Computed values

Formula & Symmetry & Case & Functional & Result & measured \\
\hline
wurtzite ZnSe & P63mc & ε_biax = +1% in the (0001) plane & DFT (PBEsol) & calculated VBM–CBM gap 1.04 eV & unstrained ZnSe (wurtzite, P63mc): band gap 2.8 eV (300 K, direct) \\
zinc-blende FeO & - & keeping the ZnO lattice & DFT (PBEsol) & C12 143.1 GPa; C44 4.81 GPa; maximum spin magnetic moment on a single atom 3.583 μB; Poisson's ratio (Hill) 0.473; v_L (polycrystal) 5.745 km/s; v_t (polycrystal) 1.292 km/s & FeO (Fm-3m): ordered moment 4.03 μB (for Fe, for the composition Fe₀.₉₉O, at 8 K, by neutron diffraction, on a powder); unstrained FeO (rock salt, Fm-3m): longitudinal speed of sound 6.35 km/s (polycrystal), transverse speed of sound 3.06 km/s (polycrystal) \\
monoclinic Li2TaVN4 & C2/m & - & MACE-MPA-0 (machine-learned potential) & isotropic shear modulus μ (Hill approximation) 80.10 GPa; Young's modulus (Voigt–Reuss–Hill average) 199.8 GPa; Poisson's ratio (Hill) 0.247; v_L (polycrystal) 6.122 km/s; v_t (polycrystal) 3.550 km/s; θ_D from elastic constants 547.0 K & - \\
trigonal NbWSe2Te2 & P3m1 & ε_biax = -1.5% in the (0001) plane & optB88-vdW & density of states N(E) averaged over approximately E_F ± 0.2 eV 0.555 states/eV per atom; energy relative to the unstrained structure 5.745 meV atom⁻¹; half-trace of the in-plane stress tensor (compression negative) -2.516 GPa & - \\